Calculated properties

Crystal & Space group & expt. & Functional & Volume per atom [A^3/atom] \\
\hline
orthorhombic rhodium trifluoride (RhF$_{3}$) & Cmc2$_{1}$ & RhF3 (R-3c): volume 11.64 Å³/atom (diffraction) & DFT-r2SCAN & 13.3 \\